Crystal & Symmetry & System & Functional & Remark & Result & lab value \\
\hline
Cr$_{8}$O$_{21}$ & P-1, no. 2 & - & r2SCAN+U & - & B$_{0}$ 30 GPa & - \\
NdO$_{6}$RuSr$_{2}$ & Pc, no. 7 & - & DFT (r2SCAN) & 4f moments left out & maximum local magnetic moment 1.62 μB; magnetization 0.00 T; energetic preference for ferromagnetism over the lowest-lying alternative ordering -12 meV per magnetic atom & - \\
O$_{2}$V(B) & - & - & r2SCANh & - & mean atomic volume 11.3 A^3/atom & volume 11.42 Å³/atom (diffraction) \\
breithauptite (NiSb) & P6$_{3}$/mmc, no. 194 & - & DFT (r2SCAN) & - & B$_{0}$ 125 GPa & - \\
Cd$_{2}$CuGaSe$_{4}$ & I-42m, no. 121 & - & DFT (r2SCAN) & - & ΔE$_{f}$ -0.65 eV atom⁻¹ & - \\
As$_{2}$La$_{3}$S & Immm, no. 71 & - & DFT (r2SCAN) & - & mass density 5.83 g/cc; ΔE vs. competing phases -4 meV atom⁻¹; electronic density of states at the Fermi level N(E$_{F}$) 0.30 per eV per atom & - \\
Ni$_{2}$P$_{4}$Sr & Fddd, no. 70 & u: 8.5, double counting: fixed, bands: pbesol, kelvin: 600 & PBEsol+DMFT at 600 K with U = 8.5 eV and a fixed double counting & - & relative DMFT spectral weight of the magnetic ions at the poorer gap edge (taken as 0 for no gap or a gap set by a wide band) 0.00 % & - \\
Ca$_{2}$GePt$_{2}$ & C2/c, no. 15 & (110) facet & DFT (r2SCAN) & - & electron work function 2.41 eV & - \\